Formula  Symmetry  Case  Theory  Remark  Computed band gap [eV]  measured
Pb3HgTe4  Pm  -  GW (G0W0@PBEsol)  -  1.0  -
ordered In0.4Al0.6P  R-3m  -  PBEsol  -  0.0  -
Fr2LuInI6  Fm-3m  -  HSE06  -  3.3  -
ordered In0.25Ga0.75Se0.875S0.125  P3m1  +1% isotropic strain within the (0001) plane  HSE06+D3(BJ)  -  1.3  -
VIr2Zn  P4/mmm  +1% isotropic strain within the (001) plane  HSE06  -  0.0  -
PbGeO4  P-421m  in the SnGeO4 lattice  r²SCAN+rVV10  -  0.9  -
ScMoN3  Ama2  +1.5% biaxial strain in the (100) plane  DD-RSH-CAM  -  1.9  -
AgYPd2  P4/mmm  -  HSEsol  -  0.0  -
ZnSc2In  Pmmm  -  PBEsol  -  0.0  -
Mg5S4Te  R3m  -  r²SCAN+D3(BJ)-ATM  -  1.9  -
Ba3Li2Zn  P4/mmm  -  HSE06  -  0.0  -
Sr3Ga2SnGe  Imm2  -  HSE06  -  0.0  -
Be2Si2P3Bi  C2  -  TASK  -  0.9  -
BaCaMgTe3  Cmcm  -1.5% isotropic strain within the (100) plane  HSEsol  -  2.1  -
Cd6Te5Se  Cm  +2.25% isotropic strain within the (010) plane  TPSSh  -  1.1  -
Sn7S2SeTe4  R3m  -  HSE06  -  0.3  -
SrMgPtGe2  I-4m2  biaxially strained by +2.25% in the (001) plane, cell otherwise fixed  WC  -  0.0  -
In2AsN  P4/mmm  -  r2SCAN  -  0.0  -
Cu2CdSiSTe2Se  Cm  under +1.2% shear between [100] and [010]  HSE06  -  1.3  -
ordered Ga0.5Al0.5N  C2/m  -  HSE06  -  3.6  -
Al2BP3  P3m1  under 4.5 GPa  PBE0  -  2.3  -
ZrNi4In  F-43m  -  LDA  -  0.0  -
MnFeS2  P-4m2  -  HSE06  -  0.0  -
ilmenite-type MgSiO3  -  -  LDA  -  6.3  MgSiO3 (enstatite, Pbca): band gap = 8.8 eV (300 K, normal-incidence specular reflectance)
In2AgZn  Pm  in the Au2AgZn lattice  PBEsol  -  0.0  -
Sr3SSe2  P-3m1  -  M05  -  4.3  -
Al3N2P  Imm2  biaxially strained by +1.6% in the (001) plane, cell otherwise fixed  revM06  -  2.2  -
tetragonal BaNi2As2  I4/mmm  -  r2SCAN  -  0.0  band gap = 0 eV (metallic, no gap)
ordered Sr0.5Ca0.5SnO3  Imm2  -  HSE06  -  3.8  -
B20 RuGe  P213  +0.75% isotropic strain within the (111) plane  B3PW91  doubtful  1.0  unstrained RuGe (B20 cubic, P213): band gap = 0.15 eV (ceramic, electrical resistivity)
chalcopyrite ZnSiAs2  I-42d  -  HSE06  -  1.8  band gap = 1.7 eV (chalcopyrite, 300 K, direct)
Ta2Ti2CN3  P3m1  -  PBEsol  -  0.0  -